Sr2CdAs2 (Cmc21): theory against experiment

Volume: calculated: r2SCAN+rVV10 28.52 Å³/atom; HSE06+D3 27.2 Å³/atom; PET-MAD-S 1.6 (machine-learned potential) 28.9 Å³/atom; r2SCANh 28.93 Å³/atom; SevenNet-l3i5 (machine-learned potential) 29.58 Å³/atom; hybrid DFT (HSE06) 29.07 Å³/atom; optB86b-vdW 28.41 Å³/atom; HISS 28.88 Å³/atom; SG4 28.03 Å³/atom; r2SCAN+D3(BJ)-ATM 28.52 Å³/atom; DFT (PBEsol) 27.96 Å³/atom; DFT (r2SCAN) 29 Å³/atom; DFT (PBE) 29.45 Å³/atom | experiment: 28.52 Å³/atom (150 K, diffraction)